Task: estimate the revTPSS result for Tl2Hg3S4 [C2/c].
Answer: cell length a 11.638 Å, b-axis length 6.728 Å, length of lattice vector c 13.086 Å and lattice angle β 115.04 degrees

Q: What does vdW-DF-cx give for cotunnite-type barium diiodide?
A: The cell length a is 8.778 Å, the b-axis length is 5.226 Å and the length of lattice vector c is 10.606 Å.
As measured, BaI2 (Pnma) has a = 8.922, b = 5.304, c = 10.695 Å (quoted from Brackett et al., on the paper's own axes).